First-principles data

- (101) tetragonal Ga₄ScV₂ surface (I4/mmm, no. 139), 8.0-Å-thick slab: DFT-r2SCAN theoretical electronic band gap 0.00 eV
- MgHgO2 (C2/c), (001) surface, 10.7 Å film: DFT (LDA) theoretical electronic band gap 2.15 eV
- orthorhombic CaO₃Sn₂ (Pnma, no. 62): HISS theoretical electronic band gap 2.49 eV
- hexagonal TiSiO₄ (titanium orthosilicate) (P6₃mc, no. 186), (10-10) slab, 4.8-Å-thick slab: DFT (LDA) theoretical electronic band gap 0.88 eV
- orthorhombic CsLi₂Sb (Pmmn, no. 59): r2SCAN+SOC theoretical electronic band gap 1.19 eV
- (100) tetragonal AgBaBi surface (P4/nmm, no. 129), 5.0-Å-thick slab: DFT-PBEsol theoretical electronic band gap 0.00 eV
- cubic AsPdS (P2₁3, no. 198): DFT-PBEsol theoretical electronic band gap 0.00 eV
- TaMoRuCoRh4 (Amm2): DFT-HSE06 theoretical electronic band gap 0.00 eV
- (110) tetragonal Mo₂PtTi₃ surface (P4/mmm, no. 123), 8.9-Å-thick slab: HISS theoretical electronic band gap 0.00 eV
- (100) orthorhombic CsI₅Rb₄ surface (Immm, no. 71), 7.8-Å-thick slab: HISS+SOC theoretical electronic band gap 4.17 eV
- ZrAg2In (P4mm), (110) surface, 9.0 Å film: DFT-HSE06 theoretical electronic band gap 0.00 eV
- rhombohedral Ag₇Ca₃Zn₂ (R-3m, no. 166): DFT-HSE06 theoretical electronic band gap 0.00 eV
- (110) cubic Cs₂H₆NaSc surface (Fm-3m, no. 225), 12.5-Å-thick slab: DFT-HSE06 theoretical electronic band gap 3.92 eV
- (010) monoclinic As₂Cs₂In₂O surface (C2/m, no. 12), 6.5-Å-thick slab: DFT-HSE06 theoretical electronic band gap 1.47 eV
- Be2Re (P63/mmc), (10-10) surface, 3.8 Å film: HISS theoretical electronic band gap 0.00 eV
- monoclinic Li₂Na₂S₇SeV₄ (Cm, no. 8): HSE12 theoretical electronic band gap 0.71 eV
- tetragonal SbTeU (P4/nmm, no. 129): DFT-HSE06 theoretical electronic band gap 0.00 eV [experimental value: band gap 0 eV (a metal, no gap)]
- SrCa3Au2O4Cl2 (Pm): DFT-HSE06 theoretical electronic band gap 4.07 eV
- orthorhombic Fe₃Ir (Pmmn, no. 59): PBEsol+DMFT theoretical electronic band gap 0.00 eV
- Sc2RhPd (P4/mmm), (110) surface, 4.5 Å film: DFT-HSE06 theoretical electronic band gap 0.00 eV
- Mg3Sc2Co2 (P2/m): DFT-HSE06 theoretical electronic band gap 0.00 eV
- (001) orthorhombic CaLa₂Zn surface (Immm, no. 71), 12.3-Å-thick slab: HSEsol+SOC theoretical electronic band gap 0.00 eV
- LaTa2Ru3 (P4/mmm): HSEsol+SOC theoretical electronic band gap 0.00 eV
- BaSrNiF6 (P3m1): DFT-PBEsol theoretical electronic band gap 1.66 eV